Simulation summary

DFT (LDA) gives Pb<sub>2</sub>Si (space group Imm2) (-1.5% uniaxial strain along [100]) a DOS near E<sub>F</sub> (about ±0.2 eV) of 0.202 states/eV per atom, a strain energy of 0.860 meV atom⁻¹ and an applied uniaxial stress (σ > 0 for tension) of -0.480 GPa.
MACE-MPA-0 (machine-learned potential) predicts that CuMnP (space group P4/nmm) (+1.2% uniaxial strain along [100]) has an atomic volume of 11.6 Å³/atom.
DFT-PBEsol gives scheelite-type KRuO<sub>4</sub> an atomic volume of 16.6 Å³/atom. Experiment gives it a volume of 17.03 Å³/atom (diffraction).
PBE+D3(BJ) predicts that NbWMo2Se8 (space group P3m1) (at 6 GPa) has a lattice parameter a of 3.250 Å, a lattice parameter c of 24.18 Å, a density of 8.259 g/cc and a mean NN distance of 2.522 Å.
PET-OMat-S+D3(BJ) (machine-learned potential) predicts that CuInF<sub>4</sub> (space group C2/m) (-2.4% biaxial strain in the (001) plane) has an atomic volume of 13.9 Å³/atom.
DFT-PBE predicts that PrMnCo (space group Ima2) (+2.4% biaxial strain in the (001) plane) (remark: doubtful) has a total magnetic moment per atom of 0.02 Bohr magnetons per atom.
PET-MAD-S 1.6 (machine-learned potential) predicts that MgZn2-type HfAl<sub>2</sub> (+0.8% biaxial strain in the (0001) plane) has an atomic volume of 17.2 Å³/atom.
LAK gives In<sub>6</sub>N<sub>5</sub>P (space group P3m1) (+1.6% biaxial strain in the (0001) plane, other dimensions held) a DOS near E<sub>F</sub> (about ±0.4 eV) of 0.051 states/eV per atom.
GW (G0W0@PBE) predicts that ScInSe<sub>2</sub>Te (space group R3m) has a calculated energy gap of 0.76 eV.
WC gives TiSn<sub>3</sub>Te<sub>8</sub> (space group R-3m) a DOS near E<sub>F</sub> (about ±0.4 eV) of 0.718 states/eV per atom.
MACE-MPA-0 (machine-learned potential) gives ZrSiGe<sub>2</sub> (space group P3m1) (remark: without LO-TO splitting) a highest phonon wavenumber at q = 0 (without LO–TO splitting) of 332 cm-1.
DFT-PBE predicts that alpha-MoSi2 (space group I4/mmm) (-0.75% biaxial strain in the (110) plane) (remark: without LO-TO splitting) has a highest phonon wavenumber at q = 0 (without LO–TO splitting) of 437 cm-1. When unstrained MoSi2 (I4/mmm) is measured, the highest zone-centre phonon is 440 cm⁻¹ (Raman scattering).
DFT-PBE predicts that CaCuV4O12 (space group P-1) (+1.5% biaxial strain in the (001) plane) has an atomic volume of 14.3 Å³/atom.
PBE+rVV10L predicts that LiRh (space group P-6m2) has a calculated energy gap of 0.00 eV. In experiments on it, the band gap is 0 eV (a metal, no gap).
PBE0 gives SnSiO<sub>4</sub> (space group P2<sub>1</sub>) a calculated energy gap of 5.42 eV.
DFT-PBE predicts that HfSi<sub>3</sub>C<sub>2</sub>Ge<sub>2</sub> (space group P3m1) has an atomic volume of 15.0 Å³/atom.
DFT-PBEsol predicts that NaZnP (space group P4/nmm) (+3% uniaxial strain along [001], other dimensions held) has a mean NN distance of 2.660 Å, a minimum distance from P to its nearest neighbors of 2.483 Å and a maximum first-shell bond length around phosphorus of 2.483 Å.
DFT-PBEsol predicts that LiScN2Br2 (space group P21/c) has a DOS near E<sub>F</sub> (about ±0.4 eV) of 0.344 states/eV per atom.
HSE06@PBE gives TaNbO5 (space group P21/m) (remark: doubtful: the step to a band edge, which was taken from another method's bands, may not hold here) a calculated energy gap of 4.01 eV.
DFT (r2SCAN) predicts that cubic ZrO<sub>2</sub> (space group Fm-3m) has a lowest zone-center optical phonon frequency (negative if imaginary) of 244.4 cm-1.
PBE+D3(BJ) gives MoReS<sub>2</sub>Te<sub>2</sub> (space group P-6m2) (at 6 GPa) a DOS near E<sub>F</sub> (about ±0.2 eV) of 0.480 states/eV per atom.
DFT-PBE predicts that LiHg<sub>2</sub>Al<sub>2</sub> (space group P4/nmm) has a DOS near E<sub>F</sub> (about ±0.2 eV) of 0.414 states/eV per atom.
DFT-PBEsol gives C11b WSi<sub>2</sub> (-3% uniaxial strain along [100], other dimensions held) a lowest zone-center optical phonon frequency (negative if imaginary) of 280.3 cm-1.
DFT-PBE predicts that CsKNO<sub>8</sub>I (space group I-4m2) has an atomic volume of 19.5 Å³/atom.